Calculated properties

With DFT-PBEsol, we obtain for monoclinic ZnPb₂O₃ (C2/m) a volume of 19 A^3/atom.

With DFT (LDA), we obtain for monoclinic Ga₅P₂As₃ (Cm) an enthalpy of formation of -0.4 eV atom⁻¹.

Calculations on orthorhombic TiZr₂HfO₈ (C222) ((001)-plane biaxial strain: -2%) with mBJ (remark: doubtful) yield a hole effective mass (harmonic mean over directions) of 3.140 mₑ.

Calculations on Mo2SSe3 (P-6m2) (-0.5% biaxial strain in the (0001) plane) with SCAN yield a hole effective mass (harmonic mean over directions) of 1.131 mₑ.

Calculations on orthorhombic In₄Au (Ccce) with DFT-PBE yield an a-axis length of 6.423 angstrom, a b of 12.39 angstrom, a c-axis lattice parameter of 6.547 angstrom, a volumetric mass density of 8.369 g cm⁻³, a mean nearest-neighbour (NN) spacing of 2.903 angstrom and a shortest Au nearest-neighbour distance of 2.903 angstrom.

Calculations on hexagonal TaSi (P6₃/mmc) with DFT-r2SCAN yield a volume of 21 A^3/atom.

Calculations on tetragonal Zr₂CaSrO₆ (P4/mmm) with PW91 yield a conduction-band effective mass of 0.52 mₑ.

Calculations on Hf4TiCN4 (R3m) with SevenNet-l3i5 (machine-learned potential) yield a C44 of 146.6 GPa, a VRH Poisson's ratio of 0.285, a polycrystalline longitudinal elastic wave velocity vl of 5.964 km s⁻¹, a polycrystalline shear wave velocity of 3.271 km s⁻¹ and a Debye characteristic temperature from elastic data of 481.1 K. Experiment gives Hf4TiCN4 (alloy, Fm-3m) a Poisson's ratio of 0.25 (sound velocity).